- Cd3S2Te [Cm, no. 8], P1 order: HSE06 density 5.127 g/cm³, mean distance to the nearest neighbour 2.596 Å, lattice constant a 7.481 Å, lattice constant b 12.97 Å, lattice constant c 7.489 Å, β of the conventional cell 109.4 °
- C4HN5 [P21/c, no. 14], +1.6% biaxial strain in the (010) plane: r2SCAN+D3(BJ) mean electron mass 2.75 electron masses
- PbRh2Cr [I4/mmm, no. 139], +1% biaxial strain in the (001) plane: LDA (VWN) net moment 0.00 μB per atom
- MgZnSiAl2 [I4mm, no. 107], on the lattice of MgZnGaAl2: HSEsol calculated band gap 0.00 eV
- In4SiS4 [Cc]: PBEsol shortest distance from In to its first shell of neighbours 2.730 Å, longest distance from In to its first shell of neighbours 3.659 Å
- AuFeClBr3 [P1]: MACE-MPA-0 (machine-learned potential) (remark: doubtful: it relaxed to a cell whose proportions differ from the given one's by over 8%) energy of formation -0.57 eV per atom
- ordered Sc0.75Al0.25N [Cmmm, no. 65]: r2SCAN volume 10.7 Å³ per atom
- LiH2OCl [Pmma, no. 51]: PBEsol lattice constant a 5.799 Å, lattice constant b 3.816 Å, lattice constant c 4.911 Å, density 1.846 g/cm³, mean distance to the nearest neighbour 1.418 Å [measured: LiH2OCl (phase not stated): density = 1.78 g/cm³ (298 K)]
- CuPdCo4 [P-6, no. 174], +1.6% uniaxial strain along [11-20]: WC net moment 1.18 μB per atom
- InY3S6 [Cmc21, no. 36], on the lattice of Bi3InS6: HSEsol calculated band gap 3.16 eV
- HfSr3GeO7 [I4mm, no. 107]: PBEsol mean electron mass 0.52 electron masses
- Mg2CuPt2MnTi2 [P-4m2, no. 115]: PBEsol lowest optical phonon at the zone centre (negative if imaginary) 84.23 cm⁻¹
- GePtS3Se [Pm]: SCAN+rVV10 energy of formation -0.48 eV per atom
- GaCu6Sb [Pmm2, no. 25], +2.25% shear strain between [001] and [100]: r2SCAN calculated band gap 0.00 eV
- Nb3Ru4C6 [R-3m, no. 166]: r2SCAN volume 11.5 Å³ per atom
- B4 MgSe, -1.5% uniaxial strain along [1-100]: PBEsol lowest optical phonon at the zone centre (negative if imaginary) 52.30 cm⁻¹, mean electronic relative permittivity 4.727, long-wavelength refractive index (mean over directions) 2.174 [measured: unstrained MgSe (phase not stated): refractive index = 2.48 (at 589 nm); unstrained MgSe (rock salt, Fm-3m): electronic permittivity = 5.9]
- Ga3ZnPt4Y2 [P-4m2, no. 115], -3.6% uniaxial strain along [110]: r2SCAN density of states within about 0.2 eV of the Fermi level 0.397 states/eV per atom, energy relative to the unstrained cell 11.22 meV/atom, uniaxial stress, positive in tension -5.685 GPa
- C4H10Se [P1]: LDA mean electron mass 1.44 electron masses
- Ti8SiC3 [R-3m, no. 166], +2.4% biaxial strain in the (10-10) plane, other dimensions held: PET-OMat-S (machine-learned potential) energy relative to the unstrained cell 9.811 meV/atom, mean in-plane stress, positive in tension 4.326 GPa
- Fe2Mn3Pt [P-3m1], -3.6% biaxial strain in the (0001) plane: LDA net moment 1.75 μB per atom
- AlFeCu2O4 [P-31m, no. 162]: rigid-ion Morse (force field) highest zone-centre vibration of the computed cell 954.5 cm⁻¹, energy relative to the P-3m1 order -13.08 meV/atom
- LaOBr [P4/nmm, no. 129]: r2SCAN+D3(BJ) volume 21.2 Å³ per atom [measured: volume = 21.07 Å³/atom (diffraction)]
- Cu3PTe4 [P-43m, no. 215]: MACE-MPA-0 (machine-learned potential) longitudinal speed of sound in a polycrystal 3.310 km/s, transverse speed of sound in a polycrystal 1.534 km/s, elastic Debye temperature 172.9 K
- Tl3GaAlSb5 [Imm2], -1.6% biaxial strain in the (010) plane: PET-OMat-S (machine-learned potential) volume 34.5 Å³ per atom
- Ga2CaTe4 [P-42m, no. 111]: HSE06 onset of strong absorption (10 per μm) 2.900 eV, reflectance at 589 nm 23.42 %, refractive index at 589 nm 2.864, extinction coefficient at 589 nm 0.172, refractive index at 193 nm 1.809, extinction coefficient at 193 nm 1.795
- half-Heusler BiNiY: PBEsol (remark: without LO-TO splitting) top optical phonon 185 cm⁻¹
- Zn2CuBa [R3m, no. 160]: HSE06 (remark: doubtful: it includes the strain energy of another functional's geometry) energy of formation -0.16 eV per atom
- Ir2Nb3Ti3 [Pmm2, no. 25]: WC+SOC calculated band gap 0.00 eV
- CdBr3 [C2]: PBEsol mean electron mass 0.79 electron masses
- ordered BeSn0.5Ge0.5P0.5As1.5 [P1, no. 1], at 0.5 GPa: HSE06 mean electron mass 0.32 electron masses
- Ru2N [I41/amd, no. 141]: r2SCAN volume 11.3 Å³ per atom
- GaZnCo2Ir2Ti2 [P-4m2, no. 115]: r2SCAN+rVV10 net moment 0.15 μB per atom